Calculated properties

ordered MgS0.5Se0.5 in #166, -2.4% equibiaxial strain in (11-20); PBEsol+D3(BJ); lowest ω_opt(Γ) (< 0 if imaginary): 155.3 cm-1
intermetallic SrMg2 in #194; LDA; lowest ω_opt(Γ) (< 0 if imaginary): 63.97 cm-1
intermetallic NaGa4 in #139, under uniaxial strain of +1% in the [001] direction, other dimensions fixed; PET-OMat-S (machine-learned potential) (remark: without LO-TO splitting); highest phonon wavenumber at q = 0 (without LO–TO splitting): 219 cm-1
Li4NH in #88; PBEsol; static εr: 11.8
CuCr2S2Te2 in #8; r²SCAN; net magnetic moment μ: 0.76 μB/atom
intermetallic Co2Ni3CuAl6 in #8, under uniaxial strain of -4.5% in the [001] direction; PET-OMat-S (machine-learned potential); volume: 11.9 Å³/atom
SnGe6SeTe6 in Cm, +1.5% uniaxial strain along [100]; PBEsol; hole eff. mass (directional harmonic avg.): 0.224 m₀
BeGeCTe in I212121, on the lattice of BeSnCTe; r²SCAN; calculated VBM–CBM gap: 0.00 eV
GeS in #186; rev-vdW-DF2; ρ: 3.444 g/cm^3; mean distance to the closest neighbouring atom: 2.478 angstrom; unit cell dimension a: 4.578 angstrom; lattice constant c: 5.562 angstrom; smallest separation between any germanium atom and another atom: 2.478 angstrom; vs experimental value: GeS (amorphous): density = 3.31 g/cm³ (red-brown form, specific gravity)
ordered Hf0.75Ti0.25Se2, isolated sheet, uniaxial strain of +1% in the sheet plane, transverse to the shortest primitive vector, no Poisson relaxation; rev-vdW-DF2 (remark: doubtful: the gap is so narrow that the bands may be inverted); electron effective mass: 0.42 m₀
ordered W0.5Mo0.5O3, isolated sheet, biaxial strain ε∥ = -1%; PBEsol (remark: doubtful); ionisation energy: 8.79 eV
Ba2HfZrO6 in P4/mmm; PBEsol; ρ: 7.312 g/cm^3; mean distance to the closest neighbouring atom: 2.259 angstrom; unit cell dimension a: 4.174 angstrom; lattice constant c: 8.348 angstrom; mean Ba-site bond distance (CN = 12): 2.951 angstrom
BiSbSe3, sheet, -1% biaxial strain in its plane; LDA (remark: without LO-TO splitting); highest phonon wavenumber at q = 0 (without LO–TO splitting): 212 cm-1
hafnium titanium carbide HfTi2C3 in #164; revTPSS; volume: 10.9 Å³/atom
ordered Hf0.25Ti0.25Zr0.5O2 in #71; r²SCAN; hole eff. mass (directional harmonic avg.): 1.981 m₀
calcium gold selenide CaAu2Se4 in #88; PBEsol (remark: doubtful: it includes the strain energy of another functional's geometry); formation energy from the elements: -0.60 eV/atom
BaTiO3 in Amm2, -1.5% biaxial strain in the (010) plane; PBEsol; electron effective mass: 0.64 m₀; vs experimental value: unstrained BaTiO3 (phase not stated): electron mass = 10 m_e (smallest effective mass, slightly oxygen-deficient)
PdNi7Ge7Si in #6, -1.6% equibiaxial strain in (001); PBE; density of states N(E) averaged over approximately EF ± 0.4 eV: 0.358 states/eV per atom; elastic strain energy: 5.291 meV atom⁻¹; average in-plane normal stress (+ tensile, − compressive): -3.601 GPa
Ti2SO in #44, under uniaxial strain of -1% in the [100] direction; MACE-MPA-0 (machine-learned potential); volume: 13.5 Å³/atom
BaSrHf2O6 in P4/mmm, +1% uniaxial strain along [001]; PBE (remark: doubtful); hole eff. mass (directional harmonic avg.): 1.234 m₀
AlScInN3 in P3m1; PBE (remark: without LO-TO splitting); highest phonon wavenumber at q = 0 (without LO–TO splitting): 646 cm-1
ordered Hg0.5Zn0.5S0.5Se0.5 in #156, +1% biaxial (11-20) strain at constant perpendicular cell length; PBEsol; mean distance to the closest neighbouring atom: 2.457 angstrom; d_min(S–first shell): 2.424 angstrom; distance from sulfur to the furthest atom in its first coordination sphere: 2.524 angstrom
TaNbMo3Mn in R3m, on the lattice of TaNbV3Mn; PBE; mean distance to the closest neighbouring atom: 2.609 angstrom; mean Mo-site bond distance (CN = 6): 2.505 angstrom
Ge2SbScSe5 in P3m1; vdW-DF-C09; formation energy from the elements: -0.71 eV/atom
hafnium tantalum oxide HfTa3O8 in #47, under uniaxial strain of -4.5% in the [010] direction; PBEsol; volume: 11.6 Å³/atom
FeVO4-II, +1.5% [001]/[010] shear strain; AM05+U (remark: not the ground state); highest spin magnetic moment among all atomic sites: 4.274 μB; vs experimental value: unstrained FeVO4 (P-1): ordered moment = 4.51 μB (for Fe, the largest of three sites, along the ellipse's major axis, at 2 K, by neutron diffraction)
lithium oxide Li2O in #224; PBE+SOC (remark: without LO-TO splitting); highest phonon wavenumber at q = 0 (without LO–TO splitting): 727 cm-1; vs experimental value: Li2O (antifluorite, Fm-3m): highest zone-centre phonon = 520 cm⁻¹ (powder, Raman spectroscopy)
In2GeSnO7 in #8; PBE (remark: without LO-TO splitting); highest phonon wavenumber at q = 0 (without LO–TO splitting): 883 cm-1
ordered Ta1.5Nb0.5O5 in #25, +2% biaxial (100) strain at constant perpendicular cell length; PBEsol; hole eff. mass (directional harmonic avg.): 1.819 m₀; elastic strain energy: 15.57 meV atom⁻¹; average in-plane normal stress (+ tensile, − compressive): 9.435 GPa
HfGeSiN4 in Cm; PBE0@PBE; calculated VBM–CBM gap: 2.26 eV
2H-AgGaO2; PBE; elastic constant C33: 382.0 GPa; elastic constant C44: 16.44 GPa; Poisson's ratio (Voigt–Reuss–Hill average): 0.348
yttrium niobium oxide YNbO4 in #13; PBEsol; calculated Eg (direct): 3.672 eV; vs experimental value: YNbO4 (C2/c): optical gap = 4.3 eV (luminescence excitation spectrum)